orthorhombic ordered CdSe₀.₇₅S₀.₂₅ (Pmn2₁, no. 31), As-on-Se substitution (As_Se)
functional: the study of a defect (r2SCAN+rVV10, against HSE06's band edges, with one trapped carrier's self-interaction removed)
defect formation energy E_f (EF at midgap, most favorable chemical potentials): 1.03 eV

rhombohedral La₄Mg₃Sn (R3̄m, no. 166)
functional: r2SCAN+rVV10
bulk modulus: 39 GPa

rhombohedral Zn₃BeS₄ (R3m, no. 160)
functional: a hybrid's calculation of manganese's light (HSE06 ΔSCF on r2SCAN+U's structure, scaled to measurement)
Mn²⁺ photoluminescence (PL) energy: 2.031 eV

Al7C3N3 (P63mc)
functional: PBEsol
atomic volume: 11 Å³ per atom
observed: volume = 10.99 Å³/atom (diffraction)

orthorhombic Li₅Sr₂Pd₅ (Pmmm, no. 47), S at an interstitial site (Sᵢ)
functional: r2SCAN
remark: with one Pd atom pushed out of its site, with the framework broken
binding energy Eb of one inserted S atom: 1.89 eV

tetragonal CdI₂ (102) (I4̄2d, no. 122)
functional: r2SCAN+rVV10
surface energy: 0.3 J/m^2

monoclinic MgScAlO₄ (P2/m, no. 10)
functional: r2SCAN
D_calc: 3.54 g/cm3
E_coh: 6.35 eV/atom

VW7Se16 (P-6m2)
functional: r2SCAN+rVV10
D_calc: 8.76 g/cm3
formation energy with respect to competing phases: 14 meV per atom
E_coh: 5.09 eV/atom
electronic DOS g(EF): 0.17 per eV per atom

monoclinic WAl₄ (111̄) (Cm, no. 8), slab: large
functional: the study of adsorption in BEEF-vdW (on RPBE's structures)
BEEF-vdW ensemble uncertainty in the O adsorption energy: 0.38 eV

Zr4N5 (C2/m), interstitial O
functional: r2SCAN
binding energy Eb of one inserted O atom: 2.72 eV
V(host + one O atom) − V(host): 4.7 Å^3
change in total cell magnetisation on addition of one oxygen atom: 0.00 μ_B

tetragonal Mn₁₃Si₃ (P4mm, no. 99)
functional: r2SCAN
average formation energy E_f for a vacancy set: 1.31 eV

Ta24VW7 (Fmmm)
functional: r2SCAN
atomic volume: 17 Å³ per atom